DFT results

[revTPSS] hexagonal Laves phase ScFe2 in P63/mmc, no. 194: lattice constant a = 4.851 Å, lattice constant c = 7.956 Å [lab value: a = 4.974, c = 8.135 Å (300 K, powder XRD)]